K3SmGa3B12S12I (space group P6322) by vdW-DF-cx → cell volume per atom 20.8 Å^3/atom [expt.: volume 21.05 Å³/atom (293 K, diffraction)]
half-Heusler TiNiSb by revPBE+D3 → magnetization M 0.00 Bohr magnetons per atom